DFT results

| Compound | Space group | Case | Method | Remark | Volume per atom [Å³ per atom] | experiment |
|---|---|---|---|---|---|---|
| BaCdO₂ | R3̄m, #166 | - | LAK | - | 17.4 | BaCdO2 (Pnma): volume 16.86 Å³/atom (diffraction) |
| Mg₂PbGeN₄ | Pmn2₁, #31 | - | PBEsol | - | 13.3 | - |
| InCu₃ | P6̄m2, #187 | - | LDA | - | 13.7 | - |
| MgZr₂N | R3̄m, #166 | - | PBEsol | - | 17.6 | - |
| Zr4ZnAg3In4 | Imm2 | - | r2SCAN | - | 20.3 | - |
| Si₄C₃Ge | I4̄2m, #121 | at 2.5 gigapascals | HSE06 | - | 12.3 | - |
| Sn2S3Se | P-1 | - | HSE06+D3(BJ) | - | 22.8 | - |
| Li₄SrAs₂ | R3̄m, #166 | - | LDA | - | 18.1 | - |
| KNaLiVSe₄ | I4̄, #82 | - | WC | - | 26.7 | - |
| V₄C₃ | Cmmm, #65 | - | PBEsol | - | 9.7 | - |
| AgCuCdSnSe₄ | I4̄, #82 | - | r²SCAN+rVV10 | - | 25.8 | - |
| LuGaNb₂O₈ | Cm, #8 | - | PBEsol | - | 13.6 | - |
| CaAuSi | P4/nmm | - | LDA | - | 20.6 | - |
| AuAlS₂ | C2/c, #15 | (001) in-plane biaxial strain of +0.75% | PBEsol | - | 18.7 | - |
| SrLiSb | P6̄m2, #187 | - | PBEsol | - | 27.8 | SrLiSb (Pnma): volume 27.29 Å³/atom (diffraction) |
| MgMnTeO6 | P312 | - | HSEsol | not the ground state | 10.5 | - |
| GaAl2BP4 | P3m1 | +1.5% biaxial strain in the (0001) plane | r2SCAN | - | 18.7 | - |
| BaCu2Si2N | I4/mmm | - | HSE06 | - | 16.7 | - |
| In₅As₂Sb₃ | R3m, #160 | (112̄0) in-plane biaxial strain of -0.75% | PET-OMAD-S (machine-learned potential) | - | 31.7 | - |
| La₃LuS₆ | P3m1, #156 | - | r2SCAN | - | 25.7 | - |
| AgPtCu₄ | F4̄3m, #216 | - | r2SCAN | - | 13.0 | - |
| Ta₄WMo | Amm2, #38 | - | r2SCAN | - | 17.2 | - |
| Al₂TeSe₄ | I4/m, #87 | at 0.5 gigapascals | PET-OMat-S (machine-learned potential) | - | 27.7 | - |
| TaPd₂Ni | P4/mmm, #123 | - | PET-OMat-S (machine-learned potential) | - | 14.6 | - |